tetragonal PtS, -2% biaxial strain in the (001) plane by GFN1-xTB (tight binding) (remark: doubtful: it relaxed to a cell whose proportions differ from the given one's by over 8%; without LO-TO splitting) -> top zone-centre optical mode 364 cm⁻¹
orthorhombic ordered Si0.5Ge0.5 (space group Pmm2, no. 25) by GFN1-xTB (tight binding) (remark: without LO-TO splitting) -> top zone-centre optical mode 403 cm⁻¹ [experiment: Si0.5Ge0.5 (diamond-type random alloy, Fd-3m): highest zone-centre phonon = 490 cm⁻¹ (film, 300 K, Raman scattering)]
NbRuRhCo (space group Pmmm) by PET-OMat-S (machine-learned potential) (remark: without LO-TO splitting) -> top zone-centre optical mode 213 cm⁻¹
tetragonal ordered CoGa0.5Al0.5 (space group P4/mmm, no. 123) by PET-OMat-S (machine-learned potential) (remark: without LO-TO splitting) -> top zone-centre optical mode 348 cm⁻¹
rhombohedral ordered Mg0.2Cd0.4Zn0.4S (space group R3m, no. 160), at 2 GPa by PBE (remark: without LO-TO splitting) -> top zone-centre optical mode 387 cm⁻¹
wurtzite InP, at 1 GPa by PBE (remark: without LO-TO splitting) -> top zone-centre optical mode 321 cm⁻¹ [experiment: InP (zincblende, F-43m) at ambient pressure: highest zone-centre phonon = 308.2 cm⁻¹ (4.2 K, quoted from earlier work)]
rhombohedral Al2GaLuS6 (space group R3, no. 146) by PET-MAD-S 1.6 (machine-learned potential) (remark: without LO-TO splitting) -> top zone-centre optical mode 369 cm⁻¹
trigonal AlGaInP3 (space group P3m1, no. 156), -2.25% uniaxial strain along [1-100] by PBE (remark: without LO-TO splitting) -> top zone-centre optical mode 424 cm⁻¹
tetragonal WZrYbO6 (space group P4mm, no. 99) by PET-OMat-S (machine-learned potential) (remark: without LO-TO splitting) -> top zone-centre optical mode 872 cm⁻¹
tetragonal Hf2ZrPb3O9 (space group P4/mmm, no. 123) by MACE-MPA-0 (machine-learned potential) (remark: without LO-TO splitting) -> top zone-centre optical mode 751 cm⁻¹
rhombohedral AlAgGe2O6 (space group R-3, no. 148) by SevenNet-0 (machine-learned potential) (remark: without LO-TO splitting) -> top zone-centre optical mode 611 cm⁻¹
Na3InF6 (space group Fm-3m), at 10 GPa by MACE-MPA-0+D3(BJ) (machine-learned potential) (remark: without LO-TO splitting) -> top zone-centre optical mode 647 cm⁻¹